Computed values

Co<sub>3</sub>Rh<sub>3</sub>W<sub>2</sub> (space group Amm2), uniaxial strain ∥ [001]: +2% by DFT-PBEsol -> volume 13 Å³ per atom
Cr<sub>2</sub>Ta (space group P6<sub>3</sub>/mmc), +1.2% equibiaxial strain in (11-20) by DFT-PBE -> volume 14 Å³ per atom [measured: unstrained Cr2Ta (P63/mmc): volume = 14.11 Å³/atom (diffraction)]
Cu<sub>2</sub>NiPt (space group C2/m), -1.5% equibiaxial strain in (010) by DFT-PBE -> volume 12 Å³ per atom
ordered PtGe<sub>0.125</sub>Si<sub>0.875</sub> (space group Cm) by PET-OMAD-S (machine-learned potential) -> volume 15 Å³ per atom
Ag2IBr (space group Amm2) by PET-MAD-S 1.6 (machine-learned potential) -> volume 28 Å³ per atom
HfZr2TiO8 (space group Amm2) by MACE-MPA-0 (machine-learned potential) -> volume 11 Å³ per atom
cubic strontium titanate (space group Pm-3m) by CHGNet 0.3.0 (machine-learned potential) -> volume 12 Å³ per atom [measured: volume = 11.85 Å³/atom (diffraction)]
AlB<sub>7</sub>N<sub>8</sub> (space group P-6m2), under 3 GPa by PET-OMAD-S+D3(BJ) (machine-learned potential) -> volume 9 Å³ per atom
chalcopyrite CuInSe2 (space group I-42d), +2% uniaxial strain along [001] by PBE+D3(BJ) -> volume 25 Å³ per atom [measured: unstrained CuInSe2 (I-42d): volume = 24.29 Å³/atom (diffraction)]
Cd4TeSeS2 (space group Cm) by Stillinger-Weber (force field) -> volume 28 Å³ per atom
Cr<sub>5</sub>Te<sub>8</sub> (space group P-3m1), +2% equibiaxial strain in (0001) by DFT-PBE -> volume 26 Å³ per atom
Ag<sub>5</sub>Br<sub>4</sub>F (space group I4/mmm) by SevenNet-0 (machine-learned potential) -> volume 25 Å³ per atom
Mo<sub>2</sub>NbS<sub>8</sub>W (space group P3m1), +1.5% equibiaxial strain in (0001) by GFN1-xTB (tight binding) -> volume 18 Å³ per atom
NiRuSi<sub>4</sub> (space group R-3m) by MACE-MPA-0 (machine-learned potential) -> volume 14 Å³ per atom
Pt<sub>5</sub>Ta<sub>3</sub>W<sub>2</sub> (space group P4/mmm) by DFT-PBE -> volume 16 Å³ per atom
SiC (space group P-6m2) by DFT-PBEsol -> volume 9 Å³ per atom [measured: SiC (24-layer polytype, R3m): volume = 10.37 Å³/atom (diffraction)]
In2GaAl3N6 (space group Cm), +0.75% biaxial strain in the (001) plane by PET-OMat-S (machine-learned potential) -> volume 13 Å³ per atom
Br<sub>2</sub>Cl<sub>2</sub>GaIn (space group C2/m), -2% equibiaxial strain in (100) by DFT (LDA) -> volume 24 Å³ per atom
AsB<sub>3</sub>NP (space group Cm) by DFT (r2SCAN) -> volume 10 Å³ per atom
aluminum arsenide (AlAs) by DFT (LDA) -> volume 22 Å³ per atom [measured: volume = 22.67 Å³/atom (diffraction)]
CuAu-ordered GaP<sub>0.5</sub>As<sub>0.5</sub> (space group P-4m2), +1.6% equibiaxial strain in (001) by DFT-PBE -> volume 23 Å³ per atom
ordered Ta<sub>0.25</sub>Nb<sub>0.75</sub>Co<sub>2</sub> (space group R3m), uniaxial strain ∥ [0001]: +1.6% by DFT-PBE -> volume 13 Å³ per atom
Ca<sub>3</sub>CrMgO<sub>6</sub> (space group C2/c) by PBE+U -> volume 12 Å³ per atom
KLaNbO<sub>6</sub>Ru (space group F-43m) by DFT-PBEsol -> volume 12 Å³ per atom
Cu<sub>3</sub>Ni (space group Fm-3m) by EAM (force field) -> volume 12 Å³ per atom
Hf<sub>2</sub>O<sub>8</sub>TiZr (space group P-42m) by CHGNet 0.3.0 (machine-learned potential) -> volume 11 Å³ per atom
silica (SiO<sub>2</sub>) (space group C2/c) by BKS (force field) (remark: doubtful: it relaxed to a cell whose proportions differ from the given one's by over 8%) -> volume 13 Å³ per atom [measured: volume = 17.22 Å³/atom (diffraction)]
WC-type niobium nitride by AM05 -> volume 11 Å³ per atom [measured: volume = 10.44 Å³/atom (diffraction)]
RuS<sub>3</sub>Sr (space group Pm-3m) by MS2 -> volume 21 Å³ per atom
Mo<sub>2</sub>W (space group Fmmm), -1.5% equibiaxial strain in (001) by SevenNet-l3i5 (machine-learned potential) -> volume 16 Å³ per atom
indium monosulfide (InS) (space group C2/m), +1% equibiaxial strain in (001) by r²SCAN+rVV10 -> volume 23 Å³ per atom [measured: unstrained InS (Pnnm): volume = 23.29 Å³/atom (diffraction)]
BiTiAl2O6 (space group R3) by DFT-PBEsol -> volume 10 Å³ per atom